According to PBE+D3(BJ), 1T-PtSe2 has a lattice parameter a of 3.772 Å, a unit-cell parameter c of 4.819 Å, a crystallographic density Dx of 9.872 g/cm3, an average nearest-neighbor distance of 2.526 Å, a minimum first-shell distance around Se of 2.526 Å and a longest Se bond length in the first coordination shell of 2.526 Å. Experiment gives it a = 3.728, c = 5.081 Å (Cd(OH)2 type, 293 K, X-ray powder diffraction) and a density of 9.53 g/cm³.

According to PBEsol, paraelectric LiNbO3 (at 16 GPa) has a lattice parameter a of 5.046 Å, a unit-cell parameter c of 13.22 Å, a crystallographic density Dx of 5.054 g/cm3, an average nearest-neighbor distance of 1.869 Å, a minimum first-shell distance around Nb of 1.946 Å and a longest Nb bond length in the first coordination shell of 1.946 Å. As measured, LiNbO3 (R-3c) at ambient pressure has a = 5.138, c = 13.499 Å (diffraction). As measured, LiNbO3 (trigonal, R3c) at ambient pressure has a density of 4.64 g/cm³ (X-ray density).

According to PBE, Fe2CoMn (R3m, #160) ((0001) biaxial strain, ε = -1.5%) (remark: doubtful) has a lattice parameter a of 2.448 Å, a unit-cell parameter c of 24.33 Å, a crystallographic density Dx of 8.901 g/cm3, an average nearest-neighbor distance of 2.425 Å, a minimum first-shell distance around Mn of 2.403 Å and a longest Mn bond length in the first coordination shell of 2.481 Å.

At the PBE+U level, Ba2HfCrO6 (I4/mmm, #139) shows a lattice parameter a of 5.723 Å and a unit-cell parameter c of 8.251 Å.

According to PBE, K3CrF7 (P4/mbm, #127) (FM ordering) has a lattice parameter a of 8.032 Å, a unit-cell parameter c of 5.643 Å, a crystallographic density Dx of 2.758 g/cm3 and an average nearest-neighbor distance of 2.172 Å.

According to PBE, Si6C5Ge (Cm) has a lattice parameter a of 14.24 Å, a lattice constant b of 3.174 Å, a unit-cell parameter c of 6.539 Å, a crystallographic density Dx of 3.478 g/cm3, an average nearest-neighbor distance of 1.944 Å and a conventional unit cell angle β of 103.3 °.

At the r²SCAN level, InScO3 (P3m1, #156) ((11-20) biaxial strain, ε = -2.4%) shows a lattice parameter a of 3.344 Å, a unit-cell parameter c of 5.820 Å, a crystallographic density Dx of 5.979 g/cm3, an average nearest-neighbor distance of 2.104 Å, a minimum first-shell distance around O of 2.002 Å and a longest O bond length in the first coordination shell of 2.896 Å.

At the PBEsol level, cubic GeSe (at 2 GPa) shows a lattice parameter a of 5.502 Å, a crystallographic density Dx of 6.045 g/cm3, an average nearest-neighbor distance of 2.751 Å, a minimum first-shell distance around Ge of 2.751 Å, a longest Ge bond length in the first coordination shell of 2.751 Å and a volume change of -2.736 %. As measured, GeSe (high-temperature cubic B1, Fm-3m) at ambient pressure has a = 5.73 Å. As measured, GeSe (orthorhombic, Pnma) at ambient pressure has a density of 5.52 g/cm³.

At the r²SCAN level, Cu3Al (Pmmm, #47) shows a lattice parameter a of 2.742 Å, a lattice constant b of 3.353 Å, a unit-cell parameter c of 5.289 Å, a crystallographic density Dx of 7.433 g/cm3, an average nearest-neighbor distance of 2.531 Å and a minimum distance from Cu to any other atom of 2.524 Å.

According to PBEsol, bcc Fe has a lattice parameter a of 2.785 Å, a crystallographic density Dx of 8.590 g/cm3, an average nearest-neighbor distance of 2.412 Å, a minimum first-shell distance around Fe of 2.412 Å and a longest Fe bond length in the first coordination shell of 2.412 Å. In the lab, it shows a = 2.87 Å (α) and a density of 7.87 g/cm³ (α, bcc, 298 K).

At the PBE level, In2Ag4Cl5Br (P3m1, #156) shows a lattice parameter a of 4.370 Å, a unit-cell parameter c of 23.54 Å, a crystallographic density Dx of 3.917 g/cm3, an average nearest-neighbor distance of 2.723 Å, a minimum first-shell distance around Ag of 2.603 Å and a longest Ag bond length in the first coordination shell of 2.709 Å.

At the PBEsol level, AgNi2Al (F-43m, #216) (at 6 GPa) shows a lattice parameter a of 5.815 Å, a crystallographic density Dx of 8.520 g/cm3, an average nearest-neighbor distance of 2.518 Å, a minimum first-shell distance around Ni of 2.518 Å, a longest Ni bond length in the first coordination shell of 2.518 Å and a volume change of -3.227 %.

At the PBE+U level, Na3GdCl6 (R-3, #148) shows a lattice parameter a of 7.127 Å and a unit-cell parameter c of 19.12 Å.

According to PBEsol, CoCuIn2 (P-6m2) has a lattice parameter a of 3.032 Å, a unit-cell parameter c of 8.194 Å, a crystallographic density Dx of 8.966 g/cm3, an average nearest-neighbor distance of 2.666 Å, a minimum first-shell distance around Cu of 2.753 Å and a longest Cu bond length in the first coordination shell of 3.032 Å.

According to r²SCAN, BaSrZrTiO6 (Pmm2) has a lattice parameter a of 4.078 Å, a lattice constant b of 16.10 Å, a unit-cell parameter c of 4.151 Å, a crystallographic density Dx of 5.604 g/cm3, an average nearest-neighbor distance of 2.113 Å and a longest O bond length in the first coordination shell of 2.144 Å.

According to PBE+U, CuCdVO4 (Cmcm, #63) has a lattice parameter a of 6.092 Å, a lattice constant b of 9.221 Å and a unit-cell parameter c of 6.573 Å. As measured, CuCdVO4 (Cmcm) has a = 5.921, b = 9.065, c = 6.635 Å (diffraction, on the paper's own axes).

According to r²SCAN, SrGaSi2 (P4/mmm, #123) (at 0.5 GPa) has a lattice parameter a of 4.404 Å, a crystallographic density Dx of 4.249 g/cm3, an average nearest-neighbor distance of 3.078 Å and an average of the 12 shortest interatomic distances from the Ga site of 3.090 Å.

According to PBEsol, Si5C3Ge2 (I-4m2, #119) ((001) biaxial strain, ε = -1.6%) has a lattice parameter a of 3.260 Å, a unit-cell parameter c of 25.45 Å, a crystallographic density Dx of 3.950 g/cm3, an average nearest-neighbor distance of 2.000 Å, a minimum first-shell distance around Ge of 2.321 Å and a longest Ge bond length in the first coordination shell of 2.323 Å.

At the PBE level, AgReO4 scheelite shows a lattice parameter a of 5.585 Å, a unit-cell parameter c of 11.59 Å, a crystallographic density Dx of 6.580 g/cm3 and an average nearest-neighbor distance of 1.879 Å. As measured, it has a = 5.377, c = 11.801 Å (295 K, neutron powder diffraction) and a density of 7.05 g/cm³ (298 K).

At the PBE+D3(BJ) level, HfAsI (P3m1, #156) ((0001) biaxial strain, ε = -1%) shows a lattice parameter a of 3.816 Å, a unit-cell parameter c of 6.379 Å, a crystallographic density Dx of 7.850 g/cm3, an average nearest-neighbor distance of 2.728 Å, a minimum first-shell distance around As of 2.591 Å and a longest As bond length in the first coordination shell of 2.591 Å.

According to PBE, Li2CdSiO4 (C222_1, #20) (uniaxial [001] strain of +0.5%) has a lattice parameter a of 7.477 Å, a lattice constant b of 8.073 Å, a unit-cell parameter c of 6.421 Å, a crystallographic density Dx of 3.743 g/cm3, an average nearest-neighbor distance of 1.802 Å and a minimum first-shell distance around Cd of 2.169 Å.

At the LDA level, In4PAsSb2 (I-4, #82) ((001) biaxial strain, ε = -1.5%) shows a lattice parameter a of 6.110 Å, a unit-cell parameter c of 12.54 Å, a crystallographic density Dx of 5.735 g/cm3, an average nearest-neighbor distance of 2.605 Å, a minimum first-shell distance around As of 2.611 Å and a longest As bond length in the first coordination shell of 2.611 Å.

According to PBEsol, TaNbO5 (Pmm2, #25) has a lattice parameter a of 3.832 Å, a lattice constant b of 12.96 Å, a unit-cell parameter c of 3.902 Å, a crystallographic density Dx of 6.066 g/cm3, an average nearest-neighbor distance of 1.887 Å and a minimum first-shell distance around Nb of 1.799 Å.

According to PBEsol, Hf2ZrAl (Pmm2) (-1.6% biaxial strain in the (010) plane) has a lattice parameter a of 3.046 Å, a lattice constant b of 5.029 Å, a unit-cell parameter c of 5.208 Å, a crystallographic density Dx of 9.891 g/cm3, an average nearest-neighbor distance of 2.975 Å and a minimum first-shell distance around Zr of 2.977 Å.